Calculated properties

ordered W0.5Mo0.5S2 [Pm], atomically thin sheet, 1 layer; PBE+D3(BJ); computed Eg 1.79 eV [expt.: W0.5Mo0.5S2 (alloy, P63/mmc): band gap = 2.2 eV (1 layer, 300 K, scanning tunnelling spectroscopy)]